DFT (r2SCAN) predicts that LaTlSeTe in R3m has a Debye temperature from elastic constants of 168.2 K.
OFR2 gives MnAg2Sn in Fm-3m (in the MnPd2Sn lattice) a net magnetization of 1.01 μB per atom.
PET-MAD-S 1.6 (machine-learned potential) predicts that Ti3NbC2N2 in R-3m (remark: without LO-TO splitting) has a highest Γ-point phonon frequency of 660 cm⁻¹.
DFT (r2SCAN) predicts that Ag2MnSeO6 in R3 has a largest on-site spin moment of 2.807 Bohr magnetons and a median ħω of optical transitions of 4.575 eV.
PBEsol+SOC predicts that CeAs5 in P21/m (at 3 gigapascals) has a density of states N(E) averaged over approximately E_F ± 0.4 eV of 1.394 states/eV per atom, a largest on-site spin moment of 0.218 Bohr magnetons and a maximum absolute m_orb over all atomic sites of 0.197 Bohr magnetons.
PET-OMat-S (machine-learned potential) predicts that Hf2Mo in C2/m has a volume of 19.8 A^3/atom.
PBEsol+SOC gives LuCo in Pm-3m a net magnetization of 0.14 μB per atom.
EV93 gives FeNi5 in P4/mmm (+3% equibiaxial strain in (001)) a computed energy band gap of 0.00 eV.
DFT (r2SCAN) gives WIrCoCu in F-43m (at 4 gigapascals) a net magnetization of 0.30 μB per atom.
hybrid DFT (HSE06) gives CsVS2O8 in C2/m a largest on-site spin moment of 1.867 Bohr magnetons.
DFT (LDA) gives ordered Ba0.5Sr0.5Al2Te2Se2 in C222 a computed minimum direct band gap of 2.373 eV.
PET-MAD-S 1.6 (machine-learned potential) gives BaSeCl in Immm (remark: doubtful: the cell is unstable against strain in DFT) an isotropic shear modulus μ (Hill approximation) of 11.73 GPa, an isotropic Young's modulus in the Voigt–Reuss–Hill (VRH) scheme of 30.73 GPa, a ν_VRH of 0.309, a longitudinal wave velocity of the polycrystalline aggregate of 3.221 km/s, a S-wave velocity of the polycrystalline material of 1.692 km/s and a Debye temperature from elastic constants of 173.9 K.
LDA (VWN) predicts that TiTaFeCo in F-43m has a net magnetization of 0.30 μB per atom.
SG4 predicts that MgNb2S4 in Imm2 (at 4 GPa) has a volume of 17.2 A^3/atom.
DFT (r2SCAN) predicts that ordered HfZr0.25Ti0.75O in Cm (+1.6% equibiaxial strain in (010)) has a longest O bond length in the first coordination shell of 2.378 Å and a strain along the (010) plane normal of -0.980 %.
MACE-MPA-0 (machine-learned potential) predicts that Ni8Zn in I4/mmm has an elastic tensor component C44 of 123.3 GPa, a ν_VRH of 0.313, a longitudinal wave velocity of the polycrystalline aggregate of 5.807 km/s, a S-wave velocity of the polycrystalline material of 3.030 km/s and a Debye temperature from elastic constants of 452.0 K.
DFT (PBEsol) gives SmFe2C2 in I4/mmm an elastic tensor component C13 of 93.21 GPa, an elastic tensor component C33 of 201.5 GPa, an elastic tensor component C44 of 64.68 GPa, a largest on-site spin moment of 5.492 Bohr magnetons, a ν_VRH of 0.240 and a longitudinal wave velocity of the polycrystalline aggregate of 5.653 km/s.
SCAN+rVV10 predicts that ZnAs2 in I4122 has a volume of 21.0 A^3/atom. When ZnAs2 (P21/c) is measured, the volume is 23.29 Å³/atom (diffraction).
r2SCAN+D3(BJ) predicts that BiSe2 in P-1 (at 4 gigapascals) (remark: doubtful) has an electron effective mass m* of 0.15 m₀.
MACE-MPA-0+D3(BJ) (machine-learned potential) gives C10H5ClO3 in P-1 (at 6 gigapascals) (remark: doubtful: it relaxed to a cell whose proportions differ from the given one's by over 8%) a volume of 9.4 A^3/atom. Measurements on C10H5ClO3 (P-1) at ambient pressure find a volume of 10.95 Å³/atom (100 K, diffraction).
GAM predicts that HfMo5 in Cmmm (in the TiMo5 lattice) has a density of states N(E) averaged over approximately E_F ± 0.2 eV of 0.449 states/eV per atom.
rVV10 predicts that MnGeTe4 in C2/m has a lowest q = 0 optical phonon frequency ν_opt (minus sign if imaginary) of 52.17 cm⁻¹.
rev-vdW-DF2 predicts that SeO2 in Pmc21 (+1% equibiaxial strain in (010)) (remark: doubtful: it relaxed to a cell whose proportions differ from the given one's by over 8%) has an electron effective mass m* of 0.94 m₀.
M06-SX gives AgInSn in F-43m a computed energy band gap of 0.00 eV.
evGW0@r2SCAN gives HfSi5N8 in I-4 (biaxially strained by +3% in the (001) plane, cell otherwise fixed) a computed energy band gap of 4.75 eV.
DFT (PBEsol) gives HgSnBi2 in Fm-3m (in the CdSnBi2 lattice) a computed energy band gap of 0.00 eV.
DFT (PBEsol) predicts that MnFe6Co in Pmm2 has a density of states N(E) averaged over approximately E_F ± 0.2 eV of 0.958 states/eV per atom, a degree of spin polarisation around E_F of 39.57 % and a largest on-site spin moment of 2.413 Bohr magnetons.
hybrid DFT (HSE06) predicts that Pt5AlGe in P4/mmm has a density of states N(E) averaged over approximately E_F ± 0.2 eV of 0.325 states/eV per atom, an isotropic shear modulus μ (Hill approximation) of 91.08 GPa, an isotropic Young's modulus in the Voigt–Reuss–Hill (VRH) scheme of 240.8 GPa, an elastic tensor component C11 of 320.2 GPa, an elastic tensor component C12 of 195.6 GPa and an elastic tensor component C13 of 170.4 GPa.
DFT (PBEsol) gives Mg2WN3 in C2/c (remark: without LO-TO splitting) a highest Γ-point phonon frequency of 807 cm⁻¹.
DFT (LDA) gives CaMn2Sb2 in P-3m1 (+3% biaxial strain in the (0001) plane, other dimensions held) (remark: not the ground state) a net magnetization of 1.59 μB per atom.
DFT (PBEsol) predicts that CoCuBi3 in P63mc has a volume of 22.2 A^3/atom.
rev-vdW-DF2 predicts that SnZrBr6 in C2/m has an E_f of -1.41 eV per atom.